DFT results

crystal	symmetry	system	functional	remark	result	experiment
tantalum chloride TaCl₃	C2/m	-	BEEF-vdW	-	heat of formation -1.27 eV/atom	TaCl3 (phase not stated): formation enthalpy -130.5 kcal/mol (298 K)
C	Fd-3m	-	PBEsol	-	bulk modulus B0 451 GPa	bulk modulus 443 GPa (diamond, 298 K)
CsGeI₃	R3m	-	PBE+D3	-	atomic volume 41.8 Å3/atom	volume 42.79 Å³/atom (293 K, diffraction)
celestine (SrSO₄)	-	-	LDA	-	computed energy band gap 6.32 eV	-
cubic perovskite TlMnCl3	Pm-3m	-	rVV10	in its own antiferromagnetic order	magnetization M 0.00 μ_B/atom	-
Ca₄PrO(BO₃)₃	Cm	-	PBE	-	clamped-ion dielectric permittivity ε(∞) 3.21	-
double perovskite Ca₃WO₆	-	-	vdW-DF2	-	atomic volume 13.6 Å3/atom	volume 12.91 Å³/atom (diffraction)
PbAlO(BO₃)	Pnma	-	PBE0	-	bulk modulus B0 83 GPa	-
gallium arsenide GaAs	-	-	HSE06	-	NAC-corrected ω_max at Γ 291 cm⁻¹; longitudinal-optical (LO) phonon frequency at the Brillouin zone center 291 cm⁻¹	zone-centre LO phonon 292 cm⁻¹ (cubic)
tetragonal TlInSe2	I4/mcm	-	RPBE	-	heat of formation -0.52 eV/atom	-
monoclinic EuPO₄	-	-	AM05	-	a 6.358 Å; lattice parameter b 6.925 Å; lattice parameter c 8.053 Å; ∠(a, c) 125.88 deg	b = 6.862 Å (diffraction, on the paper's own axes)
Ga4SnSe7	Pc	-	PBE0	-	heat of formation -0.69 eV/atom	-
β-Ga2Se3	Cc	-	rev-vdW-DF2	-	a 6.722 Å; lattice parameter b 11.747 Å; lattice parameter c 6.713 Å; ∠(a, c) 108.84 deg	a = 6.66 Å (diffraction structure determination, on the paper's own axes)
NiPS₃	C2/m	structure relaxed with r2SCAN+rVV10	LC-ωPBE	-	computed direct band gap 7.85 eV	band gap 1.6 eV (monoclinic, approximate)
CaFeSi₂O₆ hedenbergite	-	-	r2SCAN	-	cohesion energy 6.11 eV/atom	-
cesium cadmium telluride Cs₂Cd₃Te₄	Ibam	-	optB88-vdW	-	heat of formation -0.75 eV/atom	-
chalcopyrite CuFeS₂	-	-	HSE06+D3	D3 may have made this false; without LO-TO splitting	highest optical phonon frequency at Γ 380 cm⁻¹	-
Nb₂AlC MAX phase	-	-	r2SCAN, harmonic	without LO-TO splitting	highest optical phonon frequency at Γ 634 cm⁻¹	-
Ti2GeC MAX phase	P63/mmc	-	PBEsol	-	bulk modulus B0 169 GPa	bulk modulus 211 GPa (MAX phase)
Ca3Cr2Si3O12	Ia-3d	-	B3LYP	-	spin moment per Cr atom 2.47 μ_B	-
cesium arsenide Cs₃As	P6₃cm	-	BLYP	-	heat of formation -0.30 eV/atom	-
galena (PbS)	-	-	rev-vdW-DF2	without LO-TO splitting	highest optical phonon frequency at Γ 66 cm⁻¹	highest zone-centre phonon 65.04 cm⁻¹ (300 K, zone-centre TO phonon)
ferruccite (NaBF₄)	-	-	PET-OMat (a learned potential that was trained on PBE), at its own relaxed structure and not DFT's	-	heat of formation -2.93 eV/atom	formation enthalpy -1844.7 kJ/mol, or -3.1865 eV/atom (298 K)
scheelite LiGdF₄	-	-	BLYP	-	clamped-ion dielectric permittivity ε(∞) 2.38	-
Al	-	-	OFR2	-	atomic volume 15.9 Å3/atom	volume 16.41 Å³/atom (diffraction)
hcp Co	P6₃/mmc	-	LDA	-	polycrystalline shear modulus G 134 GPa; E_iso 345 GPa; Poisson's ratio (polycrystalline average) 0.291; elastic stiffness coefficient c11 464 GPa; elastic stiffness coefficient c12 211 GPa; elastic stiffness coefficient c13 152 GPa	shear modulus 76.532 GPa, Young's modulus 210 GPa (α (hcp)), Poisson's ratio 0.32 (single crystal, Voigt-Reuss average of measured single-crystal constants), C11 307.1 GPa (single crystal, 300 K), C12 165 GPa (hcp, single crystal, 298 K, adiabatic), C13 103 GPa (hcp)
Nb	-	-	LAK	-	bulk modulus B0 160 GPa	bulk modulus 170 GPa (polycrystal, 293 K)
copper oxide Cu₄O₃	I4₁/amd	-	r2SCANh	-	computed energy band gap 1.85 eV	Cu4O3 (I41/amd): optical gap 1.37 eV (the onset of strong absorption, above a weaker tail, at room temperature, by optical absorption, on a film)
EuCd2P2	P-3m1	-	rev-vdW-DF2	-	atomic volume 22.7 Å3/atom	-
iron silicide Fe₃Si	Fm3̄m	-	vdW-DF3-opt2	-	elastic stiffness coefficient c33 304 GPa; elastic stiffness coefficient c44 150 GPa; elastic stiffness coefficient c66 150 GPa	C44 135.55 GPa (DO3)
zircon-type YbPO₄	-	-	PBE+D3	-	a 6.866 Å; lattice parameter c 6.027 Å	a = 6.809, c = 5.964 Å (diffraction)
Ru-Sn compound Ru₃Sn₇	Im3̄m	-	LDA	-	atomic volume 19.9 Å3/atom	volume 20.46 Å³/atom (293 K, diffraction)